Simulation summary

With r2SCAN, we obtain for ZnO2 (Pa-3) (remark: without LO-TO splitting) a highest-frequency Γ mode without LO–TO splitting of 882 cm⁻¹.

Calculations on Ta3Nb3BeSn2 (P-62m) with r2SCAN yield a net magnetization of 0.00 μB per atom.

Calculations on Ga1 Mg1 Zn1 (Imm2) (wavelength: 300, thickness: 10) with PBEsol, for the best-conducting or the mean polarisation yield a lowest plasmon energy (best-conducting or mean polarization) of 12.62 eV.

With r2SCAN, we obtain for calcium scandate (CaSc2O4) (Fd-3m) a volume per atom of 13.3 A^3/atom. Experimentally, CaSc2O4 (Pnma) has a volume of 11.80 Å³/atom (diffraction).

With r²SCAN+rVV10, we obtain for LiAlS2 (Pna21) a hydrostatic piezoelectric coefficient dh of 0.1 pC/N, a minimum principal converse piezoelectric coefficient d with the field along the polar axis of -4.5 pC/N, a maximum shear piezoelectric coefficient of 9.2 pC/N and a max. thickness-shear k² of 3.8 %.

With r2SCAN, we obtain for LuAg2Si2 (I4/mmm) a volume per atom of 17.9 A^3/atom.

With r2SCAN, we obtain for Li2 P1 S4 Tm3 (R-3m) a formation enthalpy of -2.08 eV atom⁻¹.

With PET-MAD, harmonic, on a structure that the potential relaxed and DFT didn't, we obtain for LuPt2Ga2 (I4/mmm) a wavenumber of the lowest-lying q = 0 optical phonon computed with an ML potential (negative for an unstable mode) of 84 cm⁻¹, a highest zone-centre mode wavenumber from an ML force field neglecting LO/TO splitting of 214 cm⁻¹, a lowest phonon frequency at cell-doubling wavevectors from a machine-learning potential (negative if imaginary) of 21 cm⁻¹, a wavenumber of the largest imaginary mode from a machine-learned force field (written as negative, 0 if absent) of 0 cm⁻¹, a maximum phonon frequency (machine-learning potential) of 242 cm⁻¹ and a first moment of the normalised phonon DOS from a machine-learned potential of 119 cm⁻¹.

With r²SCAN with independent particles and r²SCAN's gap, at long wavelengths, we obtain for zirconium diselenide (ZrSe2) (Fd-3m) a static birefringence Δn (IPA) of 0.000 and a static refractive index in the independent-particle approximation of 3.46.

With HSE06, we obtain for brenkite (Ca2(CO3)F2) a theoretical minimum vertical gap between the valence and conduction bands of 7.41 eV.

Calculations on H4 Ta1 Ti1 (P4/mmm) (element: H) with PBEsol, harmonic yield a lowest zone-centre optic phonon wavenumber calculated with PBEsol (negative when imaginary) of 180 cm⁻¹, a GGA-PBEsol frequency of the top Gamma-point phonon excluding the LO shift of 1396 cm⁻¹, a PBEsol frequency of the softest cell-doubling mode (negative values denote imaginary modes) of 79 cm⁻¹, a largest imaginary phonon frequency from PBEsol (shown as negative, 0 if none) of 0 cm⁻¹, a highest phonon frequency calculated with PBEsol of 1479 cm⁻¹ and a centroid of the PBEsol phonon density of states of 920 cm⁻¹.

Calculations on Bi1 Na1 Nb2 S4 (R-3m) with LDA yield a net magnetization of 0.00 μB per atom.